- Sr2RuAuSi2 (space group P-4m2, no. 115): LDA calculated band gap 0.00 eV
- InSc2Zr (space group P4/mmm, no. 123): HSE12s+SOC calculated band gap 0.00 eV
- Mg2ScPd3 (space group P4/mmm, no. 123), uniaxially strained by -1.5% along [110]: HSE06 calculated band gap 0.00 eV
- C40 CrSi2, under an applied pressure of 15 GPa: GW (G0W0@r2SCAN) calculated band gap 0.58 eV [measured: CrSi2 (P6222) at ambient pressure: band gap 0.36 eV (single crystal, indirect, optical)]
- MgGeF6 (space group Fm-3m, no. 225): RS-DDH+SOC calculated band gap 12.16 eV
- Si5C (space group I-4m2, no. 119), (001)-plane biaxial strain: +0.75%: WC calculated band gap 0.00 eV
- Nb2Ta3V (space group R-3m): r2SCAN calculated band gap 0.00 eV
- Mg2RuIn (space group P63/mmc): r2SCAN calculated band gap 0.00 eV
- Sr3MgN (space group Pm-3m): r2SCAN+D3(BJ) calculated band gap 0.00 eV
- cotunnite-type CaF2: sX-LDA calculated band gap 9.95 eV [measured: CaF2 (Fm-3m): band gap 12.0 eV]
- VGe2I6 (space group C2/m, no. 12): r2SCAN+rVV10 calculated band gap 1.63 eV
- Zn4Sn3GeN8 (space group P1, no. 1), under an applied pressure of 15 GPa: PBEsol calculated band gap 0.69 eV
- ZnCN2 (space group I-42d, no. 122): HSE06 calculated band gap 4.90 eV [measured: band gap 4.32 eV (indirect gap)]
- K2SnBr4 (space group C2/m, no. 12): HSE06 calculated band gap 3.11 eV
- Mg2AgZnHg2 (space group C2/m): HSE06 calculated band gap 0.00 eV
- ZrSSe (space group P2_1/m, no. 11): r2SCAN+D3(BJ) calculated band gap 0.86 eV [measured: ZrSSe (alloy, P-3m1): band gap 1.32 eV (optical absorption)]
- Cs2Na2Mg4SbAs3 (space group I4mm, no. 107), (001)-plane biaxial strain: -1.2%: LAK calculated band gap 1.35 eV
- Rb2Cs2Zn4As3P (space group Cm, no. 8): HSE06 calculated band gap 1.05 eV
- NaLiMgTe2 (space group I-4m2, no. 119): r2SCAN calculated band gap 2.33 eV
- Mn2WCo3Pt3Ni3 (space group P-1, no. 2): HSE06 calculated band gap 0.00 eV
- RbCaAt3 (space group P6_3/mmc, no. 194): r2SCAN+D3(BJ)-ATM calculated band gap 3.04 eV
- TiMoCN (space group P-3m1, no. 164): HSE12 calculated band gap 0.00 eV
- CTiV (space group P3m1, no. 156), SL with (m, n) = (3, 3): PBEsol calculated band gap 0.00 eV
- CaCu2SiS4 (space group I-42m): DD-r2SCANH calculated band gap 3.32 eV
- Ti2V3Pd (space group R-3m, no. 166), in the unit cell of Ti2V3Ni: HSE12 calculated band gap 0.00 eV
- Li2BaSnO4 (space group I-42m, no. 121), in the unit cell of Li2BaGeO4: DD-r2SCANH calculated band gap 5.78 eV
- RbCsSc2Se4 (space group P-6m2, no. 187), in the unit cell of RbCsSc2S4: evGW@r2SCAN calculated band gap 2.98 eV
- chalcostibite CuSbS2 (space group Pnma, no. 62), uniaxially strained by +2.4% along [100]: TPSSh calculated band gap 1.46 eV [measured: unstrained CuSbS2 (Pnma): band gap 1.5 eV]
- MgLaNO (space group P4/mmm, no. 123): HSE12s calculated band gap 1.30 eV
- InMnP (space group P4/nmm, no. 129), in the unit cell of MgMnP: r2SCAN calculated band gap 0.00 eV
- CdZnSi2P4 (space group I-4, no. 82): DD-r2SCANH+SOC calculated band gap 2.20 eV
- WGeSi (space group Cmmm, no. 65): WC calculated band gap 0.00 eV